Computed values

AlSe2 in #205 | r2SCAN+D3(BJ) | DOS within ~0.4 eV of EF: 0.593 states/eV per atom | energy relative to the P1 phase: 135.6 meV atom⁻¹
AlGaSe3 in #25 | HSE06 | formation energy: -0.84 eV/atom
RuCoPbO6 in #149, uniaxially strained by -2.25% along [0001] | GGA-PBEsol | volume per atom: 11.8 A^3/atom
Sc4Fe2O in #139 | MACE-MPA-0 (machine-learned potential) | volume per atom: 17.9 A^3/atom
ordered Mg0.25Cd0.5Zn0.25Te in #160, R3m-type order, 20% pairs of dissimilar atoms | r²SCAN | formation energy: -0.67 eV/atom
CrCoPt2 in #123, +4.5% equibiaxial strain in (001) | r²SCAN | magnetic moment per atom: 1.43 Bohr magnetons per atom
Y2PbC in #194, keeping the Y2SnC lattice | GGA-PBEsol | bulk elastic modulus: 88 GPa
PdTe in #186 | r2SCAN-L | volume per atom: 26.7 A^3/atom; vs measured: PdTe (P63/mmc): volume = 21.17 Å³/atom (diffraction)